| formula | symmetry | theory | volume [Å³ per atom] | lab value |
|---|---|---|---|---|
| CsLiCdSe2 | C2 | HSE | 29.0 | - |
| cubic antiperovskite Sr₃SiO | - | B3PW91 | 25.7 | Sr3SiO (Pnma): volume 25.54 Å³/atom (diffraction) |